First-principles data

Pt2Ti3Zn (space group Pmma, no. 51), hafnium substituting for titanium (next to 4 Pt, 4 Ti and 4 Zn), 1 in 12 | r²SCAN | N(E) within ~0.4 eV of EF 0.633 states/eV per atom | spin polarisation near the Fermi level 8.31 %
I5InPb2 (space group Fmmm, no. 69) | r²SCAN | unit cell dimension a 12.68 Å | unit cell dimension b 12.68 Å | length of lattice vector c 15.43 Å
SrMg2Ag4 (space group I4/mmm) | r²SCAN | unit cell dimension a 7.226 Å | length of lattice vector c 5.702 Å | ρ 6.332 g/cm3 | average distance from each atom to its closest neighbor 2.859 Å | mean nearest-neighbour (NN) distance of strontium for a coordination number of 20 3.568 Å
Nb4NiInC2 (space group P-6m2), neutral In-on-Nb antisite (site 2 of 2), 32-atom cell, from the pure elements | GGA-PBEsol | ΔEf 2.44 eV
AlCu3La2(10-10) slab (space group P6_3/mmc, no. 194), 9.6 Å film | vdW-DF3-opt1 | N(E) within ~0.2 eV of EF 0.765 states/eV per atom
CuGaGe(110) slab (space group F-43m, no. 216), 8.2 Å film | r2SCAN+SOC (remark: doubtful: it includes the strain energy of another functional's geometry) | surface energy 0.79 J m-2
Ge2NiPd2Ru(100) slab (space group P4_2/nmc, no. 137), 7.3 Å film | r²SCAN | vacuum work function 4.62 eV
BrNZn2 (space group Pna2_1, no. 33) | LDA | calculated lowest direct bandgap 1.975 eV; vs experimental value: band gap 3.28 eV
TiSiO4 (space group P63mc) | GGA-PBEsol | calculated Eg 4.09 eV
PtPd2Ag3 (space group P-3m1) | LAK | N(E) within ~0.4 eV of EF 0.582 states/eV per atom
Se3Sn2Sr(110) slab (space group Pmc2_1, no. 26), 11.3 Å film | HSE06 | calculated lowest direct bandgap 1.283 eV
CrF5K2O (space group Cmcm, no. 63), sulfur substituting for fluorine (site 2 of 3), 5% S | GGA-PBEsol | total magnetic moment per cell 5 Bohr magnetons | largest atomic spin magnetic moment 2.004 Bohr magnetons
Nb2PtS6 (space group C2/m, no. 12) | TM (remark: doubtful: it includes the strain energy of another functional's geometry) | ΔEf -0.95 eV/atom
Ag4CuLa5(110) slab (space group P4/mmm, no. 123), 5.2 Å film | r²SCAN | surface energy 0.82 J m-2
Co3Cu3Ta2 (space group Cm, no. 8) | r²SCAN | N(E) within ~0.2 eV of EF 0.463 states/eV per atom
NiPt (space group P3m1), (11-20) surface, 4.0 Å film | HSE06 | N(E) within ~0.2 eV of EF 0.333 states/eV per atom | spin polarisation near the Fermi level -19.75 % | largest atomic spin magnetic moment 1.422 Bohr magnetons